Simulation summary

- SnMoSe4 (No. 10): rev-vdW-DF2 cell volume per atom 23.5 Å^3/atom
- PbSb2P2I2 (No. 160): DFT-PBE cell volume per atom 29.2 Å^3/atom
- rock-salt titanium carbide: rSCAN cell volume per atom 10.1 Å^3/atom; vs observed: volume 10.13 Å³/atom (diffraction)
- Ga4TeSe2S (No. 8), -2.4% (001) biaxial strain: rev-vdW-DF2 cell volume per atom 23.4 Å^3/atom
- marcasite iron disulfide, under uniaxial strain of -0.8% in the [001] direction: DFT-r2SCAN cell volume per atom 13.5 Å^3/atom; vs observed: unstrained FeS2 (Pnnm): volume 13.61 Å³/atom (diffraction)
- ScGaAl2N4 (No. 156), ordered P3m1 structure with 30% unlike-atom pairs: MACE-MPA-0 (machine-learned potential) cell volume per atom 11.8 Å^3/atom
- Li2Pt (No. 191): WC cell volume per atom 13.4 Å^3/atom; vs observed: volume 13.52 Å³/atom (diffraction)
- Mo2Pt3Pd (No. 25), -1% (001) biaxial strain: EAM (force field) cell volume per atom 15.3 Å^3/atom
- Hg2SeTe (No. 156): DFT-r2SCAN cell volume per atom 32.5 Å^3/atom
- α-mercury sulfide: DFT-PBEsol cell volume per atom 23.2 Å^3/atom; vs observed: volume 23.55 Å³/atom (diffraction)
- Sn5C3Ge2 (No. 156): SevenNet-l3i5 (machine-learned potential) cell volume per atom 20.5 Å^3/atom
- BAl3PSbAs2 (No. 38): DFT-PBE cell volume per atom 21.8 Å^3/atom
- In8P2As3Sb3 (P3m1): DFT-PBE cell volume per atom 31.3 Å^3/atom
- SbFeS3 (No. 161): DFT-PBEsol cell volume per atom 17.4 Å^3/atom
- hexagonal close-packed ruthenium: DFT-PBEsol cell volume per atom 13.3 Å^3/atom; vs observed: volume 13.55 Å³/atom (diffraction)
- tin (Sn) (No. 63): DFT-PBEsol cell volume per atom 37.7 Å^3/atom; vs observed: Sn (I41/amd): volume 27.05 Å³/atom (diffraction)